With GGA-PBEsol, we obtain for CsDyO₂ in R-3m (remark: doubtful: the average over energy may be far from the value at the Fermi level itself, and can even change the other way) a N(E) within ~0.2 eV of EF of 1.281 states/eV per atom. Calculations on C₄H₁₂Br₆O₄Ta₂ in P-1 (-3% biaxial strain parallel to (001)) with r²SCAN+D3(BJ) yield a volume per atom of 14 Å³/atom. As measured, unstrained C4H12Br6O4Ta2 (P-1) has a volume of 14.38 Å³/atom (100 K, diffraction). Calculations on WCoPt2 in I4/mmm (spins alternating (101) planes) with GGA-PBEsol yield a ρ of 18.99 g/cm^3 and a nearest-neighbor distance averaged over all atoms of 2.663 Å. Calculations on Pb₅SO₈ in P2₁/c (-1% biaxial strain parallel to (001)) with HSE06 hybrid DFT yield a computed Eg (direct) of 3.359 eV.